Calculated properties

Ga2AlN2P (Imm2) | r2SCAN | strong-absorption onset (α = 10 μm⁻¹) 3.369 eV | optical reflectance for 589 nm light 23.00 % | real part of the complex refractive index at 589 nm 2.842 | extinction coefficient k at 589 nm 0.056 | real part of the complex refractive index at 193 nm 2.666 | extinction coefficient k at 193 nm 1.840
stannite-type Cu₂ZnGeS₄ | HSE06 | strong-absorption onset (α = 10 μm⁻¹) 2.541 eV | optical reflectance for 589 nm light 24.67 % | real part of the complex refractive index at 589 nm 2.962 | extinction coefficient k at 589 nm 0.176 | real part of the complex refractive index at 193 nm 2.618 | extinction coefficient k at 193 nm 1.436; vs experiment: Cu2ZnGeS4 (I-4): refractive index 2.65 (at 886 nm, variable-angle spectroscopic ellipsometry)